{"formula": "Mo4IrPt2Ag", "sg": "Pmm2", "xc": "r2SCAN meta-GGA", "DOS near E_F (about ±0.2 eV) [states/eV per atom]": 0.621}
{"formula": "hexagonal TaB₂", "sg": "P6₃/mmc, no. 194", "xc": "MACE-MPA-0 (machine-learned potential)", "elastic stiffness constant C44 [GPa]": 241.5, "polycrystalline Poisson's ratio ν (Hill average)": 0.216, "isotropic aggregate V_P [km s⁻¹]": 7.532, "transverse sound velocity v_t of the polycrystalline aggregate [km s⁻¹]": 4.532, "Debye temperature from elastic constants [K]": 698.7, "observed": "TaB2 (P6/mmm): Debye temperature 452 K (calorimetric, low-temperature heat capacity)"}
{"formula": "hexagonal Al₂SeS", "sg": "P6₃mc, no. 186", "xc": "PBE+D3(BJ)", "mean atomic volume [Å³ per atom]": 22.9}
{"formula": "cubic SrNbO₃", "xc": "DFT (PBE)", "mean atomic volume [Å³ per atom]": 13.4, "observed": "SrNbO3 (Pnma): volume 13.07 Å³/atom (diffraction)"}
{"formula": "trigonal SnTiS₄", "sg": "P3m1, no. 156", "case": "cell parameters taken from SnGeS₄", "xc": "DFT (PBE)", "harmonic mean of the directional hole effective masses [mₑ]": 0.231}
{"formula": "tetragonal TiNbCuAl₅", "sg": "P4/mmm, no. 123", "case": "(001)-plane biaxial strain: +1%", "xc": "PET-MAD-S 1.6 (machine-learned potential)", "mean atomic volume [Å³ per atom]": 15.6}
{"formula": "orthorhombic BiSeCl", "sg": "Pnma, no. 62", "xc": "MACE-MPA-0+D3(BJ) (machine-learned potential)", "mean atomic volume [Å³ per atom]": 27.7}
{"formula": "orthorhombic GeSiO₄", "sg": "Cmmm, no. 65", "case": "(001)-plane biaxial strain: +2%", "xc": "DFT (PBEsol)", "mean atomic volume [Å³ per atom]": 9.0}
{"formula": "orthorhombic SnO", "sg": "Pmn2₁, no. 31", "xc": "PBE+D3(BJ)", "mass density [g cm⁻³]": 6.035, "mean NN distance [Å]": 2.153, "cell length a [Å]": 3.351, "unit-cell parameter b [Å]": 5.722, "unit cell dimension c [Å]": 3.867, "shortest Sn nearest-neighbor distance [Å]": 2.153, "observed": "SnO (P4/nmm): density 6.3 g/cm³"}
{"formula": "tetragonal CoNiGeSi", "sg": "P4mm, no. 99", "xc": "DFT-LDA", "avg. Fermi velocity v_F [10⁵ m/s]": 3.429}
{"formula": "TaWSe4", "case": "sheet, +2% uniaxial strain in its plane, at right angles to a shortest lattice vector", "xc": "rSCAN", "DOS near E_F (about ±0.2 eV) [states/eV per atom]": 0.471}
{"formula": "InTe", "sg": "R3m", "case": "+1.2% biaxial strain in the (0001) plane", "xc": "PBE+D3(BJ)", "strain perpendicular to the (0001) plane [%]": -0.948}
{"formula": "tetragonal Mg₂AgSn₂", "sg": "I4₁/amd, no. 141", "xc": "DFT (PBE)", "mean atomic volume [Å³ per atom]": 24.5}
{"formula": "SnBr₂", "case": "two-dimensional crystal", "xc": "HSE06 hybrid DFT", "computed bandgap energy [eV]": 2.96}
{"formula": "t-ZrO₂", "case": "+1% uniaxial deformation along [110]", "xc": "rigid-ion Morse (force field)", "remark": "doubtful", "strain energy per atom [meV atom⁻¹]": 2.159, "σ_uniaxial (tensile > 0) [GPa]": 6.245}
{"formula": "trigonal Ge₅C", "sg": "P3m1, no. 156", "xc": "SCAN", "remark": "doubtful", "DOS near E_F (about ±0.2 eV) [states/eV per atom]": 0.065}